Simulation summary

- TiO₂ [No. 62], (001)-oriented surface, 13.5 Å film: GGA-PBEsol computed electronic band gap 2.7 eV; vs lab value: bulk TiO2 (anatase, I41/amd): band gap = 3.2 eV
- Li₂VO₂F, slab model of the (100) surface, about 9 Å thick (on the ordered crystal's own axes), with Mn for the outermost V: GGA-PBEsol computed electronic band gap 0.0 eV
- ScInAl2O6 [R3]: HSE computed electronic band gap 5.2 eV
- ScHf₃ [No. 194], (0001)-oriented surface, 7.6 Å film: revPBE computed electronic band gap 0.0 eV
- Ge₂N₂O [No. 36], (010)-oriented surface, 11.7 Å film: GGA-PBEsol computed electronic band gap 1.7 eV
- YScTaNbO₈ [No. 3]: B3LYP computed electronic band gap 5.5 eV
- RbNiCl₃ [No. 194]: GGA-PBEsol (remark: not the ground state) computed electronic band gap 0.8 eV
- Bi2O3 [R-3c], (0001) surface, 6.9 Å film: HSE06@PBE computed electronic band gap 3.2 eV; vs lab value: Bi2O3 (phase not stated): band gap = 2.8 eV (n-type)